HSEsol run on V2O5 (divanadium pentoxide) (space group P4/n) finished: calculated E_g^dir = 2.48 eV, crystal density = 3.37 g/cc, energy relative to competing phases = -29 meV per atom; vs measured: V2O5 (Pmmn): smallest direct gap = 2.3 eV (powder, diffuse reflectance), density = 3.4 g/cm³ (given as relative density)
r2SCAN run on stannite Cu2CdSnS4 (space group I-42m) finished: calculated E_g^dir = 0.29 eV; vs measured: band gap = 1.41 eV
HSE06 run on TlBa2TaO6 (space group Fm-3m) finished: calculated E_g^dir = 4.19 eV, calculated SOC-corrected band gap = 3.87 eV
HSE06 run on In3SbS6 (space group P21/m) finished: calculated E_g^dir = 2.31 eV